Calculated properties

Task: estimate the optPBE-vdW result for Mo2Si in I4/mcm (remark: without LO-TO splitting).
Answer: highest Γ-point phonon frequency 451 cm-1

Task: estimate the DFT-PBEsol result for Zr4Nb3 in I4/mmm.
Answer: lowest optical-branch frequency at the BZ center (negative for an imaginary mode) 52.35 cm-1

Q: What does DFT-r2SCAN give for Ba3SrH4N4 in Imm2?
A: The mass per unit volume is 4.438 g/cc, the mean NN distance is 1.531 Å, the a-axis length is 5.519 Å, the unit-cell parameter b is 11.62 Å, the length of lattice vector c is 6.533 Å and the mean bond length at the Sr site for 10-fold coordination is 2.845 Å.

Q: What does DFT-PBEsol give for NaAlSnSe4 in I-4?
A: The E_form is -0.70 eV/atom.

Task: estimate the DFT-r2SCAN result for Sc2MnAuC in P4/mmm (pressure: 2 GPa) (remark: not the ground state).
Answer: N(E) within ~0.2 eV of EF 0.408 states/eV per atom, spin polarization near the Fermi level 18.43 % and maximum site-projected spin moment 3.224 μB

Q: What does WC give for Sc2ZrMg in Pmmm?
A: The average vF is 2.125 10⁵ m/s.

Task: estimate the evGW0@r2SCAN result for Bi4O7 in P-1 (+2% (001) biaxial strain).
Answer: computed band-gap energy 2.45 eV
Measurements on unstrained Bi4O7 (P-1) find a band gap of 1.82 eV (powder, UV-vis diffuse reflectance).

Task: estimate the DFT-PBEsol result for Rb2YSbTe4 in P2/m.
Answer: static relative permittivity 22.3

Task: estimate the RPA@r2SCAN result for Zn2SeCl2 in P-3m1.
Answer: E_form -1.03 eV/atom

Task: estimate the r2SCAN+D4 result for SiSeSF5 in Cm.
Answer: N(E) within ~0.4 eV of EF 0.121 states/eV per atom

Q: What does DFT-HSE06 give for V2GaC MAX phase (+3% (0001) biaxial strain) (remark: without LO-TO splitting)?
A: The highest Γ-point phonon frequency is 687 cm-1.

Task: estimate the DFT-PBEsol result for Ir2RhAl3 in Cmmm (+1% (001) biaxial strain) (remark: without LO-TO splitting).
Answer: highest Γ-point phonon frequency 357 cm-1